First-principles data

Within r²SCAN, a (201)-oriented Pd4AgHg3 surface in P4/mmm, #123 is found to have an electron work function of 4.64 eV.
a (110)-oriented ordered PdGe0.5Si0.5 surface in Pmc21, #26 was studied in r²SCAN, where its electron work function equals 4.71 eV.
Within r²SCAN, a (211)-oriented Ni2B surface in I4/mcm, #140 (non-spin-polarized) is found to have an electron work function of 5.23 eV.
a (0001)-oriented hcp Y surface was studied in r²SCAN, where its electron work function equals 3.30 eV. Measurements on Y (P63/mmc) find a work function of 3.1 eV (photoelectric measurement).
Within r²SCAN, a (001)-oriented Co9Ga8Sn2 surface in P4/mmm, #123 is found to have an electron work function of 4.78 eV.
a (10-11)-oriented Hf5Si3N surface in P63/mcm, #193 was studied in PBEsol, where its electron work function equals 3.51 eV.
a (0001)-oriented KSc2TiO4 surface in R-3m, #166 was studied in r²SCAN, where its electron work function equals 2.85 eV.
Within r²SCAN, a (105)-oriented Ni2Pd4Pt3 surface in I4/mmm, #139 is found to have an electron work function of 4.98 eV.
Within r²SCAN, a (131)-oriented La3GaN surface in Cmcm, #63 is found to have an electron work function of 2.62 eV.
The (001) surface of Hf3BN in P21/m was studied in r²SCAN, where its electron work function equals 3.82 eV.
Within PBEsol, a (100)-oriented LuZrCo2Si2 surface in P21/m, #11 (non-spin-polarized) is found to have an electron work function of 2.63 eV.
Within r²SCAN, the (121) surface of Hf3Ge in P42/n is found to have an electron work function of 3.93 eV.